{"compound": "half-Heusler NbFeSb", "method": "r2SCAN", "E_form [eV per atom]": -0.25}
{"compound": "ZrPtSi (zirconium platinum silicide)", "space_group": "P4_222", "method": "PBEsol", "calculated bandgap energy [eV]": 0.00}
{"compound": "Sr6N2BiSb", "space_group": "Fm-3m", "method": "r2SCAN", "bulk modulus [GPa]": 49}
{"compound": "B2 NiAl", "space_group": "Pm-3m", "method": "EAM (force field)", "atomic volume [A^3/atom]": 11.4, "expt.": "volume = 11.96 Å³/atom (diffraction)"}
{"compound": "Ga3As2Sb", "space_group": "P3m1", "method": "PBE", "E_form [eV per atom]": -0.25}
{"compound": "TaNbMoP3 (tantalum niobium molybdenum phosphide)", "space_group": "P3m1", "method": "PET-OMat-S (machine-learned potential)", "E_form [eV per atom]": -0.85}
{"compound": "GaTaO4 (gallium tantalum oxide)", "space_group": "Cmc2_1", "system": "-1% (010) biaxial strain", "method": "PBE", "lattice parameter a [angstrom]": 3.690, "b [angstrom]": 16.30, "c-axis lattice parameter [angstrom]": 5.120, "density ρ [g/cc]": 6.784, "mean nearest-neighbor separation [angstrom]": 1.904, "shortest Ga–neighbor distance in the first coordination shell [angstrom]": 1.898}
{"compound": "Pb4Cd4S7Se", "space_group": "Cm", "method": "LDA", "me* [m_0]": 0.87}
{"compound": "intermetallic ScTaNb2Mn2", "space_group": "Imm2", "system": "-2% (001) biaxial strain", "method": "SevenNet-0 (machine-learned potential)", "atomic volume [A^3/atom]": 16.5}
{"compound": "InBSb2", "space_group": "P-4m2", "method": "r2SCAN", "remark": "doubtful", "mean density of states in a window of roughly ±0.2 eV centred on EF [states/eV per atom]": 0.074}
{"compound": "ordered Si1.5Ge0.5Ga", "space_group": "F222", "method": "PBE", "E_form [eV per atom]": 0.23}
{"compound": "Sc2In2AlN5 (scandium indium aluminum nitride)", "space_group": "Imm2", "system": "shear strain of +2.25% between the [100] and [010] directions", "method": "SevenNet-0 (machine-learned potential)", "strain energy Es [meV/atom]": 2.007, "τ_shear [GPa]": 2.461}
{"compound": "V5Pd9As7", "space_group": "Amm2", "method": "PBE", "calculated band gap on the k-point mesh, which may exceed the true gap (0 if below 0.1 eV) [eV]": 0.00}
{"compound": "TaNb6C7 (tantalum niobium carbide)", "space_group": "P-6m2", "method": "PET-MAD-S 1.6 (machine-learned potential)", "isotropic shear modulus μ (Hill approximation) [GPa]": 76.48, "modulus of elasticity (Hill average) [GPa]": 206.3, "c11 [GPa]": 411.6, "c12 [GPa]": 138.8, "c13 [GPa]": 72.09, "c33 [GPa]": 679.6}
{"compound": "InAlO3 (indium aluminum oxide)", "space_group": "R3c", "system": "keeping the InGaO3 lattice", "method": "r2SCAN", "min. optical phonon freq. at Γ (imag. as negative) [cm^-1]": 140.9}
{"compound": "BAlN2", "space_group": "P-6m2", "method": "r2SCAN", "atomic volume [A^3/atom]": 9.7}
{"compound": "Mg2Pt3O8 (magnesium platinum oxide)", "space_group": "R-3m", "method": "PBE", "calculated smallest valence-to-conduction band gap at the same k-point [eV]": 1.848}
{"compound": "intermetallic Zr2Ni", "space_group": "I4/mcm", "method": "WC", "calculated bandgap energy [eV]": 0.00, "expt.": "band gap = 0 eV (a metal, no gap)"}
{"compound": "In4Ga2P5As", "space_group": "Pm", "system": "+1% (100) biaxial strain", "method": "HSE06@PBE", "calculated bandgap energy [eV]": 0.97}
{"compound": "Al4PAs3", "space_group": "R3m", "system": "+3% biaxial strain in the (0001) plane", "method": "GFN1-xTB (tight binding)", "atomic volume [A^3/atom]": 22.5}
{"compound": "PbF4 (lead fluoride)", "space_group": "I4/mmm", "method": "PBEsol+D3(BJ)", "atomic volume [A^3/atom]": 14.2, "expt.": "volume = 14.48 Å³/atom (diffraction)"}
{"compound": "TaPtS4 (tantalum platinum sulfide)", "space_group": "P2/m", "system": "pressurized to 1.5 GPa", "method": "r2SCAN", "mean density of states in a window of roughly ±0.2 eV centred on EF [states/eV per atom]": 0.534}
{"compound": "Hf2WMo2C5 (hafnium tungsten molybdenum carbide)", "space_group": "R-3m", "system": "-3% (0001) biaxial strain", "method": "PBEsol", "lattice parameter a [angstrom]": 3.057, "c-axis lattice parameter [angstrom]": 39.35, "density ρ [g/cc]": 12.40, "mean nearest-neighbor separation [angstrom]": 2.177, "shortest C–neighbor distance in the first coordination shell [angstrom]": 2.147, "distance from C to its farthest first-shell neighbor [angstrom]": 2.252}
{"compound": "Sn2Ge3Si7", "space_group": "Cm", "method": "GFN1-xTB (tight binding)", "atomic volume [A^3/atom]": 23.9}
{"compound": "GdFeInO4 (gadolinium iron indium oxide)", "space_group": "I4mm", "method": "PET-OMat-S (machine-learned potential)", "atomic volume [A^3/atom]": 13.0}
{"compound": "Mn2HgTe3 (manganese mercury telluride)", "space_group": "I-4m2", "system": "spin polarization neglected", "method": "r2SCAN", "atomic volume [A^3/atom]": 27.3}
{"compound": "6H-SiC", "space_group": "P63mc", "system": "-1.5% uniaxial strain along [0001]", "method": "PBEsol", "remark": "doubtful: the k-points may have missed a band edge, or a crossing of bands", "me* [m_0]": 0.43, "expt.": "unstrained SiC (6H, P63mc): electron mass = 0.61 m_e"}
{"compound": "InGaAl2O6 (indium gallium aluminum oxide)", "space_group": "Cm", "method": "PBEsol", "bulk modulus [GPa]": 163}
{"compound": "FeBr2 (iron bromide)", "system": "2D sheet, keeping the CuBr2 lattice", "method": "PBE", "total magnetic moment per atom [μB per atom]": 1.33}
{"compound": "ZrTi5N6 (zirconium titanium nitride)", "space_group": "C2/m", "system": "-3% (001) biaxial strain", "method": "PET-OMat-S (machine-learned potential)", "strain energy Es [meV/atom]": 33.31, "average in-plane normal stress (+ tensile, − compressive) [GPa]": -18.84}
{"compound": "VZr2Se6 (vanadium zirconium selenide)", "space_group": "P-3m1", "method": "rev-vdW-DF2", "atomic volume [A^3/atom]": 23.2}
{"compound": "intermetallic CaMn2Pb2", "space_group": "I4/mmm", "system": "antiferromagnetic order between adjacent (001) planes", "method": "WC", "total magnetic moment per atom [μB per atom]": 0.00}